First-principles data

triclinic Lu<sub>3</sub>CuO<sub>6</sub> (lutetium copper oxide) (space group No. 2); r2SCAN meta-GGA; longest Cu–neighbour distance in the first coordination sphere: 1.879 Å
monoclinic C<sub>2</sub>H<sub>12</sub>B<sub>2</sub>N<sub>2</sub> (space group No. 14); BEEF-vdW; V/N: 8.2 A^3/atom [lab value: volume 7.55 Å³/atom (100 K, diffraction)]
monoclinic Ba<sub>2</sub>LaTaO<sub>6</sub> (barium lanthanum tantalum oxide) (space group No. 14), +2.4% biaxial strain in the (010) plane, other dimensions held; DFT (PBEsol) (remark: doubtful: two programs disagree under PBEsol); E<sub>strain</sub>: 15.63 meV/atom
cubic intermetallic YCrNi<sub>4</sub> (space group No. 216); PET-OMat-S (machine-learned potential); speed of sound (longitudinal, polycrystalline): 5.316 km/s; polycrystalline shear wave velocity: 2.741 km/s; Debye temperature from elastic constants: 381.4 K
orthorhombic LaY<sub>2</sub>ScP<sub>4</sub> (lanthanum yttrium scandium phosphide) (space group No. 74), -2.25% biaxial strain in the (001) plane; r2SCAN meta-GGA; longest Sc–neighbour distance in the first coordination sphere: 2.846 Å; ε<sub>⊥</sub> (normal to the (001) plane): 1.397 %
monoclinic intermetallic AuAl (space group No. 11), +1% uniaxial strain along [001]; HSE06 hybrid DFT; average DOS within approximately ±0.2 eV of the Fermi level: 0.203 states/eV per atom
Zr2Ni3 (space group Cmce); SevenNet-0 (machine-learned potential) (remark: without LO-TO splitting); highest-frequency Γ mode without LO–TO splitting: 320 1/cm
SrTiN2O8 (space group C2/c); r2SCAN meta-GGA (remark: doubtful); CBM effective mass: 2.85 m0